Computed values

We ran HSE06 on a Te dopant on a Se site (Te_Se) in Ba3SeF3 [R-3, no. 148] (1 in 4) and found that its theoretical widest gap in the density of states around E_F is 2.365 eV and its theoretical E_gap (HOMO-LUMO) is 0.912 eV.
We ran HSE06 on a neutral O vacancy defect (Vac_O) in MoOCl3 [P2_1/c, no. 14] (40-atom cell) and found that its theoretical widest gap in the density of states around E_F is 1.867 eV, its theoretical E_gap (HOMO-LUMO) is 1.867 eV, its total spin magnetic moment of the cell is 10 μB and its highest spin moment of any atom is 2.115 μB.
We ran DD-PBE0 on CdZn2S3 [P6_3mc, no. 186] and found that its theoretical widest gap in the density of states around E_F is 2.853 eV and its theoretical E_gap (HOMO-LUMO) is 2.853 eV.
We ran r2SCAN on O substituting for N (site 4 of 6) in Sc2In3AlN6 [Pmm2] (1 in 12) and found that its theoretical widest gap in the density of states around E_F is 1.387 eV and its theoretical E_gap (HOMO-LUMO) is 0.000 eV.
We ran HSE06 on a Hf dopant on a Cd site (Hf_Cd) in Sr2PbO4-type Cd2SnO4 (1 in 8) and found that its theoretical widest gap in the density of states around E_F is 1.579 eV and its theoretical E_gap (HOMO-LUMO) is 0.000 eV.
We ran DSH on RbCuO2 [C2/c, no. 15] and found that its theoretical widest gap in the density of states around E_F is 5.479 eV and its theoretical E_gap (HOMO-LUMO) is 5.479 eV.
When a Bi dopant on a Zn site (Bi_Zn) (site 2 of 2) in ordered Mg0.625Zn0.375Se [Cmm2, no. 35] (1 in 6) is calculated with WC, the theoretical widest gap in the density of states around E_F is 1.027 eV and the theoretical E_gap (HOMO-LUMO) is 0.046 eV.
We ran HSE06@PBE on Li4NCl [C2/m, no. 12] (under -1.5% of biaxial strain in the (10-10) plane (on the ordered crystal's own axes)) and found that its theoretical widest gap in the density of states around E_F is 2.834 eV and its theoretical E_gap (HOMO-LUMO) is 2.834 eV.
When a neutral Ga interstitial in InGa5P4As2 [C222] (24-atom cell) is calculated with HSE06, the theoretical widest gap in the density of states around E_F is 0.324 eV and the theoretical E_gap (HOMO-LUMO) is 0.000 eV.
We ran HSE06 on a neutral Sn vacancy defect (Vac_Sn) in SnAl2O4 [Ama2, no. 40] (42-atom cell) and found that its theoretical widest gap in the density of states around E_F is 2.733 eV and its theoretical E_gap (HOMO-LUMO) is 1.966 eV.
When a neutral In-on-Ga antisite defect (In_Ga) in In2Ga2S3Se3 [C2, no. 5] (30-atom cell) is calculated with r2SCAN, the theoretical widest gap in the density of states around E_F is 0.257 eV and the theoretical E_gap (HOMO-LUMO) is 0.257 eV.
We ran PBE0 on a Cd dopant on a Li site (Cd_Li) in Li2CuO2 [C2/m, no. 12] (1 in 12) (remark: doubtful) and found that its theoretical widest gap in the density of states around E_F is 1.770 eV.
When a neutral Mg vacancy defect (Vac_Mg) (site 2 of 2) in Mg4SnSiO8 [P3m1, no. 156] (42-atom cell) is calculated with HSE06, the theoretical widest gap in the density of states around E_F is 3.025 eV, the theoretical E_gap (HOMO-LUMO) is 0.636 eV, the total spin magnetic moment of the cell is 2 μB and the highest spin moment of any atom is 0.557 μB.
We ran r2SCAN+rVV10 on a Zn dopant on a Cu site (Zn_Cu) in delafossite ScCuO2 [R-3m, no. 166] (1 in 7) and found that its theoretical widest gap in the density of states around E_F is 1.504 eV and its theoretical E_gap (HOMO-LUMO) is 0.000 eV. Experimentally, undoped ScCuO2 (3-layer polytype, R-3m) has an optical gap of 3.88 eV (powder, UV-vis absorption spectra).
When Sb substituting for Se (site 1 of 2) in Cd5SSe2Te2 [Cm] (1 in 6) is calculated with r2SCAN+SOC, the theoretical widest gap in the density of states around E_F is 0.700 eV and the theoretical E_gap (HOMO-LUMO) is 0.000 eV.
We ran RS-DDH on rhombohedral BiFeO3 [R3c] and found that its theoretical widest gap in the density of states around E_F is 2.568 eV, its theoretical E_gap (HOMO-LUMO) is 2.568 eV and its highest spin moment of any atom is 4.004 μB. As measured, BiFeO3 (R3c) has an ordered moment of 3.75 μB (R3c, for Fe).
When a neutral F interstitial defect (F_i) in MnZn2WO6 [R3, no. 146] (40-atom cell) is calculated with MS1 (remark: not the ground state), the theoretical widest gap in the density of states around E_F is 0.640 eV and the theoretical E_gap (HOMO-LUMO) is 0.640 eV.
We ran vdW-DF2 on MgPb5SSe5 [P2/m] and found that its theoretical widest gap in the density of states around E_F is 0.621 eV and its theoretical E_gap (HOMO-LUMO) is 0.621 eV.
When a Sn dopant on a Bi site (Sn_Bi) in Ba2ScBiO6 [Fm-3m, no. 225] (1 in 4) is calculated with r2SCAN, the theoretical widest gap in the density of states around E_F is 2.284 eV and the theoretical E_gap (HOMO-LUMO) is 0.000 eV.
We ran HSE06 on Mg4Cu8Si4S4SbTe11 [Cm] and found that its theoretical widest gap in the density of states around E_F is 1.464 eV and its theoretical E_gap (HOMO-LUMO) is 0.000 eV.
When Al substituting for Zn (site 3 of 3) in ScZn3InO6 [R3m] (1 in 9) is calculated with LDA, the theoretical widest gap in the density of states around E_F is 1.583 eV and the theoretical E_gap (HOMO-LUMO) is 0.000 eV.
When a La dopant on an Y site (La_Y) in M-YTaO4 [C2/c, no. 15] (25% La) is calculated with revPBE0, the theoretical widest gap in the density of states around E_F is 6.480 eV and the theoretical E_gap (HOMO-LUMO) is 6.480 eV. In the lab, undoped YTaO4 (C2/c) shows a band gap of 5.0 eV (transmittance).
We ran HSE06 on a H dopant on an O site (H_O) (next to 2 Ga and 1 Ta) in wolframite-type GaTaO4 (1 in 16) and found that its theoretical widest gap in the density of states around E_F is 3.528 eV, its theoretical E_gap (HOMO-LUMO) is 1.274 eV and its total spin magnetic moment of the cell is 1 μB. Measurements on undoped GaTaO4 (P2/c) find a band gap of 4.61 eV (powder, diffuse reflectance).
When a neutral Sc vacancy defect (Vac_Sc) (site 1 of 2) in Sc2CdSnO6 [R3, no. 146] (40-atom cell) is calculated with HSE06, the theoretical widest gap in the density of states around E_F is 1.904 eV, the theoretical E_gap (HOMO-LUMO) is 1.730 eV, the total spin magnetic moment of the cell is 3 μB and the highest spin moment of any atom is 0.710 μB.
We ran HISS on Se substituting for O (site 1 of 2) in SiO2 [Ibam] (4.17% Se) and found that its theoretical widest gap in the density of states around E_F is 6.207 eV and its theoretical E_gap (HOMO-LUMO) is 6.207 eV. As measured, undoped SiO2 (quartz, P3121) has a band gap of 9.0 eV (approximate).
When a neutral As vacancy defect (Vac_As) (site 4 of 5) in Al2B4PAs5 [Cm, no. 8] (36-atom cell) is calculated with HSE06, the theoretical widest gap in the density of states around E_F is 0.247 eV and the theoretical E_gap (HOMO-LUMO) is 0.000 eV.
We ran HISS on a neutral Fe vacancy defect (Vac_Fe) (site 2 of 3) in Li4NbFe3O12 [P2, no. 3] (40-atom cell) (remark: not the ground state; doubtful) and found that its theoretical widest gap in the density of states around E_F is 0.813 eV.
We ran HISS on a neutral Pt-on-Hf antisite defect (Pt_Hf) (site 1 of 2) in a sheet of Hf3PtS8 (36-atom cell) and found that its theoretical widest gap in the density of states around E_F is 2.482 eV and its theoretical E_gap (HOMO-LUMO) is 2.482 eV.
We ran HSE06 on Mg5CuO6 [C2/m, no. 12] (remark: doubtful) and found that its theoretical widest gap in the density of states around E_F is 3.403 eV.
When a Br dopant on a Cl site (Br_Cl) in ordered InCl0.25I0.75 [Cmmm, no. 65] (1 in 4) is calculated with HSE06, the theoretical widest gap in the density of states around E_F is 1.704 eV and the theoretical E_gap (HOMO-LUMO) is 1.704 eV.
We ran DD-PBE0 on a neutral Br vacancy defect (Vac_Br) (next to 8 Br, 1 La, 1 Na and 2 Sr) in NaSrLaBr6 [P3, no. 143] (27-atom cell) and found that its theoretical widest gap in the density of states around E_F is 4.345 eV, its total spin magnetic moment of the cell is 1 μB and its highest spin moment of any atom is 0.325 μB.
We ran HSE06 on Ga7SeN8 [Cm] (far pair) and found that its theoretical widest gap in the density of states around E_F is 1.754 eV, its theoretical E_gap (HOMO-LUMO) is 1.754 eV and its energy change ΔE on forming the pair from isolated defects is -0.944 eV.